DFT results

crystal & symmetry & case & experiment & method & remark & result \\
\hline
cubic perovskite MgSnO₃ & - & - & - & SCAN & - & calculated lowest direct band-gap energy E_dir 2.803 eV \\
Mg2FeRhNi4C2 & I4/mmm & - & - & PET-OMat-S (machine-learned potential) & without LO-TO splitting & maximum zone-center phonon frequency (no LO-TO splitting) 779 cm-1 \\
MgZnO2 & P3m1 & - & - & rSCAN & - & volume 11.8 A^3/atom \\
InAlZnO₄ & R3m, no. 160 & - & - & r²SCAN+D3(BJ)-ATM & - & formation energy per atom -2.31 eV/atom \\
GaCu₂Zn & P4/mmm, no. 123 & - & - & SevenNet-l3i5 (machine-learned potential) & - & volume 13.4 A^3/atom \\
In₂CS & R3m, no. 160 & - & - & LDA & - & wavenumber of the lowest-lying optical phonon at the Brillouin zone centre (negative if imaginary) 66.77 cm-1 \\
BiSbSe4 & P-6m2 & - & - & LDA & - & electronic DOS in a window of about ±0.2 eV centered on the Fermi energy 0.689 states/eV per atom \\
Mg3ZnS4 & C2/m & -2.4% biaxial strain in the (010) plane & - & r2SCAN & - & volume 16.6 A^3/atom \\
ScIn₃O₆ & P3̄m1, no. 164 & - & - & PBEsol & - & calculated lowest direct band-gap energy E_dir 1.157 eV \\
Hf₃Se₅Te & - & sheet, uniaxial strain of +1.6% parallel to the shortest primitive vector & - & PBE & - & strain energy per atom 2.014 meV/atom; 2D uniaxial stress σ (positive in tension) 0.983 N/m \\
cubic Cs₃Sb & Fm3̄m, no. 225 & ε = +2.4% along [110], all other strain components zero & - & PBEsol & without LO-TO splitting & maximum zone-center phonon frequency (no LO-TO splitting) 74 cm-1 \\
Ga2PAs & Cmm2 & -1% uniaxial strain along [100] & - & PBEsol & - & hole effective mass (harmonic mean over directions) 0.148 mₑ; strain energy per atom 0.924 meV/atom; longitudinal stress in uniaxial tension (+) or compression (−) -1.284 GPa \\
Zn₂PCl & P3m1, no. 156 & - & - & TASK & - & calculated lowest direct band-gap energy E_dir 0.843 eV \\
Zr₂NTe & Pmm2, no. 25 & (100) biaxial strain, ε = +1.5% & - & PBE & - & longest Zr–neighbour distance in the first coordination sphere 2.495 Å; out-of-plane strain normal to (100) -0.484 % \\
Pb₂TiMnO₆ & P4/mmm, no. 123 & - & - & SevenNet-l3i5 (machine-learned potential) & - & volume 12.3 A^3/atom \\
KI & - & sheet, on the lattice of TlI & - & PW91 & - & VBM depth below vacuum 5.86 eV \\
Cu₂GaAlO₄ & P3̄m1, no. 164 & - & - & PBE & - & m_e* 0.52 mₑ \\
ScInN₂ & P4/mmm, no. 123 & +1.2% [110] uniaxial strain & - & PBE & - & ⟨ε_⊥⟩ -0.337 % \\
Ga2TeSe & P3m1 & at 2 GPa & - & PBE+D3(BJ) & - & hole effective mass (harmonic mean over directions) 0.103 mₑ \\
TaCo₂ & Fd3̄m, no. 227 & (111) biaxial strain, ε = +0.5% & - & PBEsol & - & net spin moment 0.22 Bohr magnetons per atom \\
Be & P63/mmc & - & shear modulus = 150 GPa (polycrystal), Young's modulus = 303 GPa (298 K), C11 = 292.3 GPa (hcp, single crystal), C12 = 26.7 GPa (single crystal, 298 K, adiabatic), C13 = 14 GPa (single crystal, 300 K) & rev-vdW-DF2 & - & electronic DOS in a window of about ±0.2 eV centered on the Fermi energy 0.067 states/eV per atom; G_VRH 152.7 GPa; modulus of elasticity (Hill average) 322.8 GPa; elastic stiffness coefficient c11 299.7 GPa; elastic stiffness coefficient c12 29.93 GPa; elastic stiffness coefficient c13 16.94 GPa \\
CuGaF₄ & Cmmm, no. 65 & using the CuInF₄ cell parameters & - & PW91 & - & maximum atom-resolved spin moment 0.116 μB \\
TiTa & Pm-3m & - & - & rev-vdW-DF2 & - & volume 17.2 A^3/atom \\
Mg₆SiSnGe & Imm2, no. 44 & - & - & vdW-DF-cx & doubtful: the gap is so narrow that the bands may be crossed or inverted & calculated lowest direct band-gap energy E_dir 0.157 eV \\